First-principles data

CaPbF6 (space group Fm-3m), at 8 GPa / SCAN+rVV10 / volume 18 Å³ per atom
tetragonal Fe<sub>2</sub>Co<sub>3</sub>Pd (space group P4mm, no. 99) / r2SCAN+rVV10 / volume 12 Å³ per atom
monoclinic Ag<sub>2</sub>La<sub>2</sub>ON<sub>3</sub> (space group Pm, no. 6) / HSE06 / volume 15 Å³ per atom
cubic Cu<sub>6</sub>In<sub>2</sub>N (space group Fm-3m, no. 225) / r2SCAN+SOC / volume 13 Å³ per atom
tetragonal ZnAg (space group P4/nmm, no. 129) / PET-MAD-S 1.6 (machine-learned potential) / volume 16 Å³ per atom [lab value: ZnAg (Pm-3m): volume 15.72 Å³/atom (diffraction)]
orthorhombic Zr<sub>2</sub>BC (space group Amm2, no. 38) / HSE06 / volume 13 Å³ per atom
Fr3HBr2 (space group P-3m1) / PET-MAD-S 1.6+D3(BJ) (machine-learned potential) / volume 42 Å³ per atom
Sr3CaSO3 (space group Pm-3m) / PBEsol / volume 19 Å³ per atom
tetragonal W<sub>2</sub>Ni (space group I4/mcm, no. 140) / EAM (force field) / volume 14 Å³ per atom
tetragonal MgAgZn<sub>2</sub> (space group I4/mmm, no. 139) / PBEsol / volume 16 Å³ per atom
SnSiGe2 (space group P-4m2), -2.25% biaxial strain in the (001) plane / PBEsol / volume 24 Å³ per atom
rhombohedral LiScSn<sub>2</sub>O<sub>6</sub> (space group R3, no. 146), -1.2% uniaxial strain along [0001] / r2SCAN / volume 11 Å³ per atom
SrAcAlO4 (space group I4mm) / PBEsol / volume 13 Å³ per atom
SiGe (space group R-3m) / HSE06 / volume 21 Å³ per atom
rhombohedral VRuCoSi<sub>3</sub> (space group R3m, no. 160), -1% biaxial strain in the (0001) plane / r2SCAN+rVV10 / volume 14 Å³ per atom
Ni4Sn5Ge3 (space group P-43m) / HSE06 / volume 18 Å³ per atom
monoclinic Mg<sub>2</sub>V<sub>2</sub>O<sub>7</sub> (space group C2/m, no. 12) / r2SCAN / volume 12 Å³ per atom [lab value: Mg2V2O7 (P-1): volume 12.13 Å³/atom (diffraction)]
trigonal Hg<sub>2</sub>ZnSe<sub>3</sub> (space group P3m1, no. 156), at 8 GPa / PBEsol / volume 24 Å³ per atom
Hg2Cd2Se2TeS (space group P1) / LDA / volume 28 Å³ per atom
tetragonal PdAu<sub>2</sub>Zn (space group I-4m2, no. 119) / HSE06 / volume 16 Å³ per atom
tetragonal ZnRuAs (space group P4/nmm, no. 129) / r2SCAN+SOC / volume 16 Å³ per atom
orthorhombic SrN<sub>6</sub> (space group Fddd, no. 70), at 7.5 GPa / PET-MAD-S 1.6 (machine-learned potential) / volume 13 Å³ per atom
orthorhombic Al<sub>2</sub>Ga<sub>2</sub>Sb<sub>3</sub>P (space group Cmm2, no. 35) / PET-OMat-S (machine-learned potential) / volume 28 Å³ per atom
MgWPd6 (space group P4/mmm) / optB86b-vdW / volume 15 Å³ per atom
orthorhombic VRh (space group Cmmm, no. 65), -0.8% uniaxial strain along [001] / LDA / volume 13 Å³ per atom [lab value: unstrained VRh (P4/mmm): volume 13.58 Å³/atom (diffraction)]
tetragonal AuGaTe<sub>2</sub> (space group I-42d, no. 122) / HSE06 / volume 30 Å³ per atom
PdZnSb2 (space group P-3m1) / AM05 / volume 21 Å³ per atom
rhombohedral Be<sub>2</sub>Cd<sub>3</sub>Se<sub>5</sub> (space group R3m, no. 160) / rev-vdW-DF2 / volume 24 Å³ per atom
Hf2MoAu (space group P4/mmm) / HSEsol / volume 18 Å³ per atom
Ti3C2 (space group C2/m) / PET-MAD-S 1.6 (machine-learned potential) / volume 12 Å³ per atom
tetragonal ordered Ga<sub>0.4</sub>Al<sub>0.6</sub>P (space group I-4m2, no. 119), at 3 GPa / r2SCAN / volume 20 Å³ per atom
rhombohedral Na<sub>4</sub>ZnAs<sub>2</sub> (space group R-3m, no. 166), -1.6% biaxial strain in the (0001) plane / PET-MAD-S 1.6 (machine-learned potential) / volume 26 Å³ per atom